formula & space group & theory & result & expt. \\
\hline
TlAcSe2 & I41/amd & r2SCANh & formation enthalpy -1.7 eV per atom & - \\
schafarzikite (FeSb$_2$O$_4$) & - & DFT-HSE06 & bandgap calculated with the HSE06 hybrid functional 1.52 eV & - \\
TlPb$_2$Te$_4$ & P-3m1, No. 164 & r2SCAN+rVV10 & volume 34 Å³/atom & - \\
LuNi$_2$O$_4$ & I4$_1$/a, No. 88 & DFT-r2SCAN & formation enthalpy -2.1 eV per atom & - \\
MgMoO4 & I41/amd & DFT-r2SCAN & formation enthalpy -2.4 eV per atom & MgMoO4 (C2/m): formation enthalpy = -329.9 kcal/mol (298 K) \\
LiSc$_6$Mg & P-6m2, No. 187 & DFT-PBE & formation enthalpy 0.1 eV per atom & - \\
Na5Li(O2)3 & P-62m & DD-RSH-CAM & computed DD-RSH-CAM minimum direct gap minus fundamental gap 0.28 eV & - \\
Li$_2$CrHO$_2$ & Immm, No. 71 & DFT-r2SCAN & magnetic moment 0.0 μB/atom & - \\
CaCo$_4$O$_5$ & Pbcn, No. 60 & r2SCANh & computed energy gap 1.8 eV & - \\
CsAuO & Cmcm, No. 63 & DFT-r2SCAN & mass density 6.20 g/cc; energy relative to the most stable decomposition products 36 meV/atom; cohesive energy of the solid 3.21 eV per atom & CsAuO (tetragonal, KAgO type, I-4): density = 7.21 g/cm³ (X-ray) \\
Dy$_2$SeS$_2$ & Pnma, No. 62 & DFT-PBE & mass density 5.68 g/cc; energy relative to the most stable decomposition products 38 meV/atom & - \\
LiZn2InSe4 & Pc & DFT-r2SCAN & formation enthalpy -0.9 eV per atom & - \\
RbMnSe2 & I-4m2 & DFT-PBE & maximum local magnetic moment 3.64 μ_B; μ$_{0M}$ 0.41 T; absolute spin polarisation at the Fermi level 100 %; FM stabilisation energy against the most favourable competing order 30 meV per magnetic atom & - \\
C15 Laves phase CeIr$_2$ & - & DFT-PBE & mass density 15.73 g/cc; energy relative to the most stable decomposition products -103 meV/atom; cohesive energy of the solid 7.12 eV per atom; D(E$_F$) 1.82 per eV per atom & - \\
Li2Ga7 & R3m & DFT-r2SCAN & compression modulus 55 GPa & - \\
Na$_6$VI$_8$ & Fm-3m, No. 225 & r2SCAN+rVV10 & mass density 3.95 g/cc; energy relative to the most stable decomposition products 18 meV/atom; cohesive energy of the solid 2.89 eV per atom & - \\
CaPt$_3$B & P-62m, No. 189 & the learned potential PET-MAD, at its own relaxed structure and not DFT's & MLIP-relaxed volume 15.17 Å³/atom; formation energy (MLIP relaxation, no DFT) -0.703 eV per atom; energy above hull after MLIP-only relaxation 87 meV/atom & - \\
VAlB & Cmcm, No. 63 & DFT-PBE & compression modulus 173 GPa & - \\
LiMn$_3$VN$_4$ & P-43m, No. 215 & r2SCAN+rVV10 & mass density 4.83 g/cc; energy relative to the most stable decomposition products 225 meV/atom; cohesive energy of the solid 4.65 eV per atom & - \\
Cu3ScS3 & P-31m & DFT-r2SCAN & mass density 4.86 g/cc; energy relative to the most stable decomposition products 14 meV/atom; cohesive energy of the solid 4.45 eV per atom & - \\
Nb$_4$O$_5$I$_{10}$ & C2, No. 5 & HSE06+D3 & magnetic moment 0.0 μB/atom & - \\
Cs$_2$UO$_2$Br$_4$ & P2$_1$/c, No. 14 & r2SCAN+rVV10 & mass density 4.82 g/cc; energy relative to the most stable decomposition products -53 meV/atom; cohesive energy of the solid 4.43 eV per atom & - \\
Cu3NbSe4 & I-42m & vdW-DF-cx & formation enthalpy -0.4 eV per atom & - \\
RbYW$_2$O$_8$ & P-3m1, No. 164 & DFT-HSE06 & computed E$_g$^dir 6.36 eV; mass density 4.51 g/cc; energy relative to the most stable decomposition products -12 meV/atom & - \\
Mn$_2$TiTcO$_6$ & R3, No. 146 & DFT-r2SCAN & volume 11 Å³/atom & - \\
SrEuCrNbO$_6$ & F-43m, No. 216 & DFT-r2SCAN & mass density 6.54 g/cc; energy relative to the most stable decomposition products 10 meV/atom; cohesive energy of the solid 6.16 eV per atom; D(E$_F$) 0.08 per eV per atom & - \\
RbSn$_2$Br$_5$ & I4/mcm, No. 140 & DFT-HSE06 & computed energy gap 3.0 eV & optical gap = 3.08 eV (powder, 295 K, diffuse reflectance) \\
Gd$_2$OS$_2$ & P2$_1$/c, No. 14 & r2SCAN+rVV10 & formation enthalpy -2.9 eV per atom & - \\
AgScSe2 & R-3m & r2SCAN+rVV10 & shear modulus of elasticity 20 GPa; tensile modulus 55 GPa & - \\
Cu6ScO8 & Fm-3m & DFT-r2SCAN & volume 13 Å³/atom & - \\
CsMn2SnS6 & Cmcm & DFT-PBE & maximum local magnetic moment 2.52 μ_B; μ$_{0M}$ 0.21 T; FM stabilisation energy against the most favourable competing order 0.0 meV per magnetic atom & - \\
YPtGa & Pnma, No. 62 & DFT-PBE & magnetic moment 0.0 μB/atom & - \\